Calculated properties

*MoOCl$_4$ → *MoOCl$_3$ + *Cl on Mo$_5$Si$_3$(110) (Si-terminated)
functional: optB88-vdW//rev-vdW-DF2
remark: the same calculation in rev-vdW-DF2 missed its lab check; it probably has a faster way to split
activation barrier from the adsorbed reactant: 0.08 eV
energy of the transition state relative to the gas-phase reactant: -3.31 eV

amorphous multicomponent oxide with In, Ga and Zn cations in a mole ratio of 5:1:6, Zn atom (neighbours O at 1.90, 1.92 and 1.94 Å; nearest metal Ga at 2.69 Å; 5.12 Å from the defect) at an O vacancy holding one H (charge 0; as H on metal; the missing O was bonded to 3 In and 1 Ga; nearest metals In at 2.2 Å, Ga at 2.5 Å, In at 2.7 Å, In at 2.9 Å and Zn at 3.4 Å)
functional: LAK on r2SCAN geometries
remark: a learned potential made the glass; it may ionize in a larger cell; this form is never the stable one in HSE06
net s spin on the atom (in its PAW sphere): 0.032 electrons
net p spin on the atom (in its PAW sphere): 0.051 electrons
net d spin on the atom (in its PAW sphere): 0.017 electrons

Zn$_{0.67}$Mg$_{0.33}$O (wurtzite, [V_O] = 2.08% of O sites, uncompensated), fully relaxed, single Zn$_{32}$Mg$_{16}$O$_{47}$ SQS
functional: r2SCAN+rVV10
mean Bader charge of Zn: 1.24 e
mean Bader charge of Mg: 1.73 e
mean Bader charge of O: -1.43 e

aqueous cleavage of the Si-C bond of Si(OH)3-CH2NH2 (a cluster model of a low-k film, as made or after a plasma) by F⁻, extra explicit waters: 3, etchant: 1 M, mechanism: associative
functional: ωB97M-V/C-PCM//B3LYP-D4
remark: this method missed its lab check; the change with temperature is unreliable
log10 of the Eyring rate per bond in s⁻¹ (80 °C, 1 mol/L of etchant): -4.5

wurtzite Al0.67Sc0.33N with Ga on 16.7% of the cation sites, (0001) film at -3% biaxial strain, one quasi-random Al24Sc16Ga8N48 cell, uniform polarization reversal through the layered hexagonal structure
functional: DFT (r2SCAN)
remark: not checked against measurements
switching barrier: 497.4 meV per formula unit
energy of the reversed state relative to the start, with the dopants left in place: 1.3 meV per formula unit

a single Ru adatom on W(110) under 3% of biaxial compression
functional: transition-state theory on RPBE with r2SCAN+rVV10's prefactor
remark: not checked against measurements
rate per path of hopping in the easiest direction (25 °C): 0.012 s⁻¹
rate per path of hopping in the easiest direction (100 °C): 8.7 s⁻¹
rate per path of hopping in the easiest direction (250 °C): 16000 s⁻¹
rate per path of hopping in the easiest direction (400 °C): 1e+06 s⁻¹

reaction Mo(N(CH3)2)4* → Mo(N(CH3)2)3* + N(CH3)2* on Si-terminated tetragonal MoSi2(112) precovered with 6.1 Cl per nm², lateral cell area: 1.65 nm²
functional: harmonic transition-state theory on rev-vdW-DF2
remark: this method missed its lab check on clean surfaces' barriers; the surface itself rearranges; the layer rearranges into a higher form than its reference, and a lower one may exist; the search may have missed a lower arrangement of the layer; may include a further rebuilding of the surface; any barrier to entering the layer is left out; may be too fast, as any rise to the separated fragments isn't counted
log10 of the reaction probability per collision from the gas (300 °C, if the layer doesn't block it): -13.4

monoclinic ZrO$_2$ in P2$_1$/c, no. 14, silver substitutional on zirconium, charge -1, atom: O with 1 Ag at 1.96 Å and 2 Zr at 2.04 to 2.20 Å, 2.0 Å from the defect
functional: HSE06 ΔSCF on r2SCAN geometries
remark: such values missed their lab check
core-level O 1s binding-energy shift (relative to the same site in the perfect crystal): -0.12 eV
core-level O 1s binding-energy shift (relative to the mean over O's sites in the perfect crystal): -0.37 eV

H* transfer to an acac ligand of Co(acac)2* giving Co(acac)* + Hacac* on Co(0001), Hacac: acetylacetone (enol), acac: acetylacetonate
functional: r2SCAN+rVV10//rev-vdW-DF2
remark: this method puts whole depositions too far uphill; its magnetic state may differ from rev-vdW-DF2's
reaction energy (each species adsorbed separately): 0.94 eV

Cp/Mo(111), lateral cell area: 1.55 nm²
functional: r2SCAN+rVV10//rev-vdW-DF2
remark: not checked against measurements; lies above a mixture of thinner and denser layers in rev-vdW-DF2
mean formation energy per adsorbate (3.2 per nm², against CH4(g) and H2(g)): 4.78 eV

NH$_3$* + Cl* -> NH$_2$* + HCl* step on the Si-terminated TaSi$_2$(10$\bar{1}$2) slab
functional: RPBE//rev-vdW-DF2
activation barrier from the separately adsorbed reactants: 1.18 eV

the gas-phase dissociative electron attachment e⁻ + Hf(OMe)4 → Hf(OMe)3⁻ + OCH3
functional: ωB97M-V//ωB97X-D3(BJ)
remark: not checked against measurements
thermochemical threshold energy at 0 K: 4.75 eV

Si adatom on Pd$_2$Si(10$\bar{1}$0) (Fe$_2$P-type, Pd/Si-terminated), ideal bulk truncation, energetically most favorable termination
functional: RPBE
remark: the same calculation in r2SCAN missed its lab check on pure metals' adatoms; the crystal distorts easily, so it may depend on the cell
migration barrier (along [001]): 0.60 eV
activation energy of diffusion, formation plus migration (along [001], stoichiometric crystal at 300 °C): 1.29 eV
migration barrier counted from the lowest metastable state on its path (along [001]): 0.43 eV
migration barrier (across [001]): 0.81 eV
activation energy of diffusion, formation plus migration (across [001], stoichiometric crystal at 300 °C): 1.50 eV

substitutional Ga at the Ni site 1.7 Å below the Ni/Si-terminated NiSi(111) surface, unit cell with b < a < c
functional: r2SCAN+rVV10 on rescaled rev-vdW-DF2 geometries
remark: the same calculation in rev-vdW-DF2 missed its lab check on pure metals; metastable, as the impurity lies lower away from the site
substitution energy (Ga taken from gaseous GaH3 minus 3/2 H2, Ni returned to ferromagnetic solid Ni): 0.35 eV
segregation energy (from the like site 4.0 Å deep, negative if this site is favored): -0.53 eV

the reaction Rh(cyclo[CH2CH2CHCHCH2CHCHCH])* → Rh* + cyclo[CH2CH2CHCHCH2CHCHCH]* on Rh(211)
functional: harmonic transition-state theory on r2SCAN+rVV10//rev-vdW-DF2
remark: the same calculation in rev-vdW-DF2 missed its lab check on barriers; the barrier may be too low, as DFT didn't follow the whole path; DFT didn't follow the whole path; the slab's lower magnetic state isn't used
log10 of the forward rate constant in s⁻¹ (200 °C): 3.0
log10 of the forward rate constant in s⁻¹ (300 °C): 4.8
log10 of the forward rate constant in s⁻¹ (400 °C): 6.0
log10 of the backward rate constant in s⁻¹ (300 °C, per site at unit coverages): 4.7

antipolar o-HfO$_2$ (Pbca) with 3.12% of cation sites occupied by Al and 3.12% by Ta, fully relaxed, single Hf$_{30}$AlTaO$_{64}$ SQS
functional: DFT (r2SCAN)
remark: not checked against measurements
computed band gap (counting any defect levels): 4.18 eV

amorphous multicomponent oxide with In, Ga and Zn cations in a mole ratio of 5:1:3, In atom (bonded to 6 O at 2.11 to 2.39 Å), sample 4, generated by quenching, no defect introduced
functional: LAK on r2SCAN geometries
remark: such values missed their lab check, which had only other elements; a learned potential made the glass
quadrupole coupling C_Q of ¹¹⁵In: -95 MHz

SiOCH, modeled as methylated amorphous SiO$_2$ with 2.8 Si-CH$_3$ and 1.4 OH per nm², tricarbonyl(trimethylenemethane)ruthenium adsorbed on a full inhibitor layer of butyl(dimethylamino)dimethylsilane (bound by SiMe2(nBu)(NMe2) + H* → SiC6H15* + C2H7N; 0.7 per nm²), slab cell with a surface area of 1.45 nm²
functional: transition-state theory on ωB97M-V//r2SCAN+rVV10
remark: not checked against measurements; one patch of a glass that a learned potential made; the slab may have a lower form; with estimated vibrations
Arrhenius activation energy of molecular desorption (250 °C): 0.58 eV
log10 of the rate constant of molecular desorption in s⁻¹ (150 °C): 10.6
log10 of the rate constant of molecular desorption in s⁻¹ (250 °C): 11.9
log10 of the rate constant of molecular desorption in s⁻¹ (350 °C): 12.8

single gas-phase pair of neutral Li and In atoms, most stable electronic state found, E = 0 for the dissociated atoms
functional: scalar-relativistic Hartree-Fock
remark: not checked against measurements
interaction energy (0.8 Å apart): 81.27 eV
interaction energy (0.9 Å apart): 52.03 eV
interaction energy (1 Å apart): 34.10 eV
interaction energy (1.1 Å apart): 22.99 eV
interaction energy (1.2 Å apart): 15.93 eV
interaction energy (1.3 Å apart): 11.29 eV

Li$_2$PtGa in F$\bar{4}$3m, no. 216
functional: DFT (PBEsol)
lattice constant a: 5.9886 Å
experiment: a = 6.069 Å (diffraction)

4H-SiC, gold substitutional on silicon, hexagonal Si site, spin moment 2 μB in charge state -1 and 1 μB in charge state -2
functional: hybrid DFT (HSE06)
remark: such values missed their lab check
relaxation energy (charge -1, from the geometry of charge -2): 0.27 eV
Huang Rhys factor (charge -1, from the geometry of charge -2): 5.8
effective phonon energy (charge -1, along the -1/-2 configuration coordinate): 35 meV
relaxation energy (charge -2, from the geometry of charge -1): 0.26 eV
Huang Rhys factor (charge -2, from the geometry of charge -1): 5.7
effective phonon energy (charge -2, along the -1/-2 configuration coordinate): 35 meV

Mo adatom on Ir(100)
functional: transition-state theory on PBEsol with r2SCAN+rVV10's prefactor
remark: the same calculation in r2SCAN+rVV10 missed its lab check on barriers; the prefactor is assumed, and may be tenfold off
rate per path of exchange with a surface atom (25 °C): 2.2e-07 s⁻¹
rate per path of exchange with a surface atom (100 °C): 0.0016 s⁻¹
rate per path of exchange with a surface atom (250 °C): 40 s⁻¹
rate per path of exchange with a surface atom (400 °C): 11000 s⁻¹

the gas-phase reaction Ta(NEtMe)5 → Ta(NEtMe)4 + NEtMe
functional: ωB97M-V//PBE0-D3(BJ)
remark: not checked against measurements
bond dissociation enthalpy at 298 K: 272.9 kJ/mol
Gibbs energy of reaction at 298 K and 1 bar: 200 kJ/mol
Gibbs energy of reaction at 500 K and 1 bar: 152 kJ/mol
Gibbs energy of reaction at 700 K and 1 bar: 105 kJ/mol

AsH2(tBu) adsorbed on hydroxylated α-Al2O3(0001), with 15.3 bridging OH per nm², molecular adsorption, coverage 0.73 nm⁻²
functional: r2SCAN+rVV10
shortest nonbonded distance from adsorbate As to surface H: 2.76 Å